First-principles data

Calculations on Sr2BiNbO6 (I4/m) with HSE06@PBE yield a theoretical smallest direct gap of 3.457 eV. With PBE, we obtain for wurtzite ZnS (P63mc) (+2% biaxial strain in the (0001) plane) (remark: without LO-TO splitting) a highest zone-center phonon frequency of 316 cm-1. In experiments on unstrained ZnS (F-43m), the highest zone-centre phonon is 277 cm⁻¹ (Raman scattering at room temperature). With HSE06, we obtain for tetragonal ordered Ba0.5Ca0.5Hf0.5Zr0.5O3 (No. 82) a theoretical smallest direct gap of 5.450 eV. With PBE, we obtain for an isolated sheet of GeS an electron affinity of 3.35 eV.